crystal, space group, system, experiment, method, remark, result
RuNbN, "P4/nmm, No. 129", -, -, GGA-PBEsol, -, crystallographic density Dx 9.274 g/cm3; nearest-neighbor distance averaged over all atoms 2.035 Å; lattice parameter along the a axis 2.973 Å; unit-cell parameter c 8.425 Å; mean bond length between the Ru site and its 5 nearest neighbours 2.136 Å
LiAg, P4/mmm, 1 + 1 superlattice, -, r²SCAN, -, c-axis resistivity scaling figure of merit (ρ0λ) 9.910 10⁻¹⁶ Ω m²
AlBP2, P-4m2, -, -, DFT-LDA, -, mh* (harmonic average over directions) 0.316 mₑ
antifluorite Na2Se, Fm-3m, -3% uniaxial strain along [001], -, rSCAN, -, elastic strain energy 3.012 meV/atom; uniaxial tensile stress (negative in compression) -1.210 GPa
Rb4ClF3, Pm-3m, -, -, GGA-PBEsol, -, G_VRH 11.70 GPa; VRH-averaged elastic modulus E 29.94 GPa; highest Γ-point phonon frequency of the simulation cell 217.8 1/cm; ΔE_mix vs. Fm-3m RbCl and Fm-3m RbF 90.18 meV/atom; isotropic Poisson ratio (VRH) 0.280; vL (polycrystal) 3.342 km/s
Si2N2O, "Cmc21, No. 36", -, volume 11.81 Å³/atom (diffraction), GGA-PBE, -, V/N 12 Å³ per atom
OsSe2, "Pnnm, No. 58", -, -, GGA-PBEsol, -, crystallographic density Dx 10.55 g/cm3; nearest-neighbor distance averaged over all atoms 2.449 Å; lattice parameter along the a axis 4.843 Å; cell length b 5.957 Å; unit-cell parameter c 3.800 Å; mean bond length between the Os site and its 6 nearest neighbours 2.461 Å
RuCuAl, "I4mm, No. 107", -, -, GGA-PBEsol, -, c13 171.2 GPa; c33 230.1 GPa; c44 115.5 GPa; polarization-averaged intraband plasma energy 4.780 eV; basal-plane Drude plasma energy ħω_p 5.054 eV; c-axis unscreened plasma energy 4.180 eV
LaScO3, "P-6m2, No. 187", external pressure of 1.5 GPa, LaScO3 (Pnma) at ambient pressure: band gap 6.0 eV (onset of optical conductivity), GGA-PBEsol, -, theoretical minimum direct band gap 1.924 eV
Pt2Al3, "P-3m1, No. 164", -, -, r²SCAN, -, N(E) within ~0.2 eV of EF 0.164 states/eV per atom; polarization-averaged intraband plasma energy 5.537 eV; basal-plane Drude plasma energy ħω_p 6.065 eV; c-axis unscreened plasma energy 4.291 eV; direction-averaged ρλ 17.30 10⁻¹⁶ Ω m²; in-plane ρ0 × λ (⊥ c) 14.41 10⁻¹⁶ Ω m²
Ta2Si, "I4/mcm, No. 140", external pressure of 8 GPa, -, WC, -, N(E) within ~0.2 eV of EF 0.539 states/eV per atom
InAl2P2As, "I-4m2, No. 119", -, -, GGA-PBEsol, doubtful, electron band mass 0.33 mₑ